Calculated properties

Formula	Space group	System	Method	Result	observed
tetragonal LaScIn	P4/nmm	-	LDA	density of states N(E) averaged over approximately E$_{F}$ ± 0.4 eV 1.233 states/eV per atom	-
tetragonal WPd$_{6}$In	P4/mmm	neutral tungsten vacancy (V$_{\mathrm{W}}$), 32 atoms per supercell	r2SCAN	density of states N(E) averaged over approximately E$_{F}$ ± 0.4 eV 0.395 states/eV per atom	-
hexagonal Ba$_{5}$Al$_{5}$Sn	P$\bar{6}$m2	bismuth at the tin position (Bi$_{\mathrm{Sn}}$), on 1 of 4 sublattice sites	r2SCAN	density of states N(E) averaged over approximately E$_{F}$ ± 0.4 eV 0.339 states/eV per atom	-
LaAu4Ga3	P4/mmm	neutral Ga-on-Au antisite, 32-atom cell	r2SCAN	density of states N(E) averaged over approximately E$_{F}$ ± 0.4 eV 0.407 states/eV per atom	-
monoclinic CaTa$_{3}$O$_{8}$	Cm	-	r2SCAN	density of states N(E) averaged over approximately E$_{F}$ ± 0.4 eV 0.242 states/eV per atom	-
YAuAl	Pnma	-	PBEsol	density of states N(E) averaged over approximately E$_{F}$ ± 0.4 eV 0.540 states/eV per atom	-
rocksalt InAs	Fm$\bar{3}$m	mercury at the indium position (Hg$_{\mathrm{In}}$), on 1 of 16 sublattice sites	SOGGA	density of states N(E) averaged over approximately E$_{F}$ ± 0.4 eV 0.530 states/eV per atom	-
PdAg	P-6m2	-	TM	density of states N(E) averaged over approximately E$_{F}$ ± 0.4 eV 0.505 states/eV per atom	-
monoclinic Pt$_{7}$NiSi$_{8}$	Pm	gold at the platinum position (Au$_{\mathrm{Pt}}$) (site 7 of 7), on 1 of 14 sublattice sites	PBEsol	density of states N(E) averaged over approximately E$_{F}$ ± 0.4 eV 0.281 states/eV per atom	-
tetragonal Ca$_{2}$Pt$_{4}$Ga$_{3}$Al	P$\bar{4}$m2	neutral calcium vacancy (V$_{\mathrm{Ca}}$), 30 atoms per supercell	HSEsol	density of states N(E) averaged over approximately E$_{F}$ ± 0.4 eV 0.338 states/eV per atom	-
In3Al2N3As2	Cm	neutral In vacancy (site 1 of 3), 30-atom cell	OFR2	density of states N(E) averaged over approximately E$_{F}$ ± 0.4 eV 0.233 states/eV per atom	-
Cu2Sb-type MnAlGe	P4/nmm	-	r²SCAN+rVV10	density of states N(E) averaged over approximately E$_{F}$ ± 0.4 eV 0.341 states/eV per atom; degree of spin polarisation around E$_{F}$ 34.99 %; highest spin magnetic moment among all atomic sites 2.600 μ_B	ordered moment 1.4 μB (powder, for Mn, neutron diffraction)
Pd7Pb8	P2/m	-	LDA	density of states N(E) averaged over approximately E$_{F}$ ± 0.4 eV 0.490 states/eV per atom	-
monoclinic La$_{6}$As$_{2}$SeS$_{3}$	C2/m	-	MS-PBEl	density of states N(E) averaged over approximately E$_{F}$ ± 0.4 eV 0.449 states/eV per atom	-
orthorhombic WMoGeSi$_{3}$	Cmcm	gallium at the germanium position (Ga$_{\mathrm{Ge}}$), x_Ga = 25%	r2SCAN	density of states N(E) averaged over approximately E$_{F}$ ± 0.4 eV 0.202 states/eV per atom	-
Nb2GaC MAX phase	P63/mmc	Si substituting for C, 1 in 8	r²SCAN-L	density of states N(E) averaged over approximately E$_{F}$ ± 0.4 eV 0.459 states/eV per atom	-
Sc3Te2S2	P-1	-	PBEsol	density of states N(E) averaged over approximately E$_{F}$ ± 0.4 eV 0.323 states/eV per atom	-
orthorhombic Zr$_{6}$Ru$_{2}$PtSi$_{6}$	Immm	-	vdW-DF2	density of states N(E) averaged over approximately E$_{F}$ ± 0.4 eV 0.622 states/eV per atom	-
hexagonal Mg$_{6}$AuBi$_{2}$	P$\bar{6}$2m	-	SCAN	density of states N(E) averaged over approximately E$_{F}$ ± 0.4 eV 0.253 states/eV per atom	-
Sr2Pt3AgSb4	C222	-	r2SCAN	density of states N(E) averaged over approximately E$_{F}$ ± 0.4 eV 0.355 states/eV per atom	-
tetragonal NbRh	P4/mmm	platinum at the rhodium position (Pt$_{\mathrm{Rh}}$), on 1 of 16 sublattice sites	N12	density of states N(E) averaged over approximately E$_{F}$ ± 0.4 eV 0.892 states/eV per atom	-
tetragonal Sr$_{2}$Au$_{4}$ZnAl$_{3}$	P$\bar{4}$m2	silver at the gold position (Ag$_{\mathrm{Au}}$) (site 2 of 3), x_Ag = 12.5%	r2SCAN	density of states N(E) averaged over approximately E$_{F}$ ± 0.4 eV 0.486 states/eV per atom	-
tetragonal Co$_{2}$Pt$_{3}$Ni	P4/mmm	-	PBEsol	density of states N(E) averaged over approximately E$_{F}$ ± 0.4 eV 1.243 states/eV per atom; degree of spin polarisation around E$_{F}$ -41.62 %; VRH shear modulus G 121.6 GPa; Young's modulus (Voigt–Reuss–Hill average) 314.6 GPa; second-order elastic constant C$_{11}$ 480.0 GPa; second-order elastic constant C$_{12}$ 121.9 GPa	-
rhombohedral Ca$_{2}$RhPt$_{3}$	R$\bar{3}$m	-	WC	density of states N(E) averaged over approximately E$_{F}$ ± 0.4 eV 0.537 states/eV per atom	-